Calculated properties

1. barium hexafluoronickelate(IV) (R-3m, rhombohedral): r²SCAN net spin moment 0.00 Bohr magnetons per atom
2. pyrite-type zinc diselenide (Pa-3, cubic): r²SCAN+rVV10 ΔE_f -0.45 eV/atom
3. nitrogen trifluoride (110) (I-43d, cubic): r²SCAN+rVV10 surface energy per unit area 0.07 J/m2
4. Al₂ZnGeN₄ (I-42m, tetragonal), temperature: 300: Boltzmann equation in r²SCAN κ_l,avg (300 K, phonon BTE, r2SCAN) 79.07 W/(m·K), minimum over directions of the r2SCAN lattice thermal conductivity (LTC) at 300 K 74.6 W/(m·K), r2SCAN Boltzmann-transport lattice thermal conductivity anisotropy (highest/lowest direction) at 300 K 1.09, r2SCAN Boltzmann-equation mean phonon linewidth relative to frequency at 300 K 0.43 %, off-diagonal share of the lattice thermal conductivity at 300 K from r2SCAN Boltzmann transport 0.23 %
5. WRe2O6 (P42/mnm): r²SCAN average volume per atom 10.9 Å³ per atom
6. CrMo₂B₆P₁₂ (10-10) (P-62m, hexagonal), spin polarization neglected: r²SCAN (remark: may be polar) surface energy per unit area 1.93 J/m2
7. CrBe₃N₄ (P-43m, cubic): r²SCAN K_0 209 GPa
8. VRh3 (Pm-3m), spin-orbit: if heavy: r²SCAN with the coupling to phonons Sommerfeld coefficient γ (r2SCAN, SOC-corrected where applicable) 6.11 mJ/(mol K²)
9. SnZn₂HgCs₂Te₆ (C2/c, monoclinic): r²SCAN+rVV10 K_0 24 GPa
10. Ba2HfTiO6 (Fm-3m): HSE calculated E_g^dir 3.99 eV
11. nickel oxide hydroxide (Pnma, orthorhombic), temperature: 300: Boltzmann equation in the hybrid HSE06 (remark: without scattering by spins; metallic, and in good metals electrons carry most of the heat; the lattice part leaves out scattering by electrons, so may be too high) HSE06 lattice thermal conductivity κ_lat at 300 K, averaged over x, y and z 34.8 W/(m·K), HSE06-BTE phonon thermal conductivity at 300 K, minimised over all directions 10.38 W/(m·K), κ_L,max/κ_L,min at 300 K (HSE06, BTE) 7.38
12. Ag₂Ni₃Te₂O₉ (P1, triclinic): r²SCAN+U maximum local moment m_max 1.71 μ_B, saturation magnetization 0.00 T, energy of the lowest non-ferromagnetic order relative to the ferromagnetic state -5.2 meV per magnetic atom
13. PtMgCu₂O₄ (P2/m, monoclinic): r²SCAN+U ρ 7.27 g cm⁻³, E_hull (compound itself excluded from the hull) 36 meV atom⁻¹
14. lithium phosphide (Fm-3m, cubic), temperature: 600, bands: hse06, doping: 21: Boltzmann transport at a constant relaxation time (r²SCAN's bands fitted to HSE06's, with spin-orbit coupling) thermopower at 600 K for electron doping of 10²¹ cm⁻³ within the constant scattering time approximation -57 μV/K, inertial (conductivity) effective mass at 10²¹ electrons/cm³ and 600 K 0.49 m₀, Fermi surface complexity factor at an electron concentration of 10²¹ cm⁻³ and 600 K 2.8, maximum n-type power factor at 600 K (τ = 10 fs) 24.6 μW/(cm K²), best-axis power factor S²σ at optimal electron doping at 600 K for a relaxation time of 10 fs 24.6 μW/(cm K²), peak σS² along the most favorable axis relative to σS² along the least favorable axis at equal n-type doping (600 K) 1.0
15. V₂TiCrCa₄O₁₂ (P-1, triclinic): r²SCAN+U ΔE_f -3.03 eV/atom
16. RuMgScH₆ (F-43m, cubic), spin-orbit: if heavy: linear response in r²SCAN EPC constant λ 1.46
17. tetragonal tantalum (211) (P4₂/mnm, tetragonal): r²SCAN surface energy per unit area 2.89 J/m2 [experimental value: Ta (Im-3m): mean surface energy 2.5 J/m² (solid at melting point)]
18. lanthanum scandate (Imma, orthorhombic): r²SCAN ε_s 38.3 [experimental value: LaScO3 (Pnma): static permittivity 30 (298 K)]
19. ordered Hf₀.₂₅Ti₀.₇₅O₂ (P-4m2, tetragonal): HSE06+D3 net spin moment 0.00 Bohr magnetons per atom
20. TaTi₃HfN₅ (Cm, monoclinic): linear response in r²SCAN EPC constant λ 0.99
21. PdNi₇ (P4/mmm, tetragonal): phonons alone in PBEsol, with the spins held in order, at 300 K intrinsic (phonon-limited) resistivity ρ at 300 K 2.17 micro-ohm cm, phonon-limited electron MFP at 300 K 60.7 nm
22. Nb₄MgLi₂O₈ (R-3m, rhombohedral): HSE net spin moment 0.00 Bohr magnetons per atom
23. Hf₄CN₃ (R-3m, rhombohedral): r²SCAN K_0 270 GPa
24. WAs₂Te₂ (R3m, rhombohedral): TASK calculated energy difference ΔE_g between the smallest direct and fundamental band gaps in TASK 0.19 eV
25. TaCdS₂ (P6₃/mmc, hexagonal): r²SCAN, from the Fermi surface r2SCAN mean plasma frequency ω_p 3.99 eV
26. CuY₂KO₄ (P-3m1, trigonal): r²SCAN ΔE_f -2.80 eV/atom
27. Be₆SiO₈ (Pnma, orthorhombic): r²SCAN shear modulus 130 GPa, tensile modulus 316 GPa
28. In₃O₄ (111) (Fd-3m, cubic): r²SCAN+rVV10 surface energy per unit area 0.58 J/m2
29. Nb₂BaKO₆ (Fm-3m, cubic): G0W0 from r²SCAN Fermi-level band narrowing in r2SCAN-based single-shot GW 8 %, width of the occupied bands in r²SCAN-based single-shot GW 0.65 eV, Fermi-level renormalisation factor Z from single-shot GW on r²SCAN 0.64
30. Mg₉Y (P-6m2, hexagonal): r²SCAN shear modulus 16 GPa, tensile modulus 41 GPa
31. antifluorite lithium oxide: DD-r²SCANH calculated bandgap energy 8.82 eV [experimental value: optical gap 6.6 eV (optical absorption)]
32. VTaO₄ (Pmm2, orthorhombic): r²SCAN+U (remark: the magnetic order is undecided) maximum local moment m_max 1.55 μ_B, saturation magnetization 0.06 T, energy of the lowest non-ferromagnetic order relative to the ferromagnetic state -6 meV per magnetic atom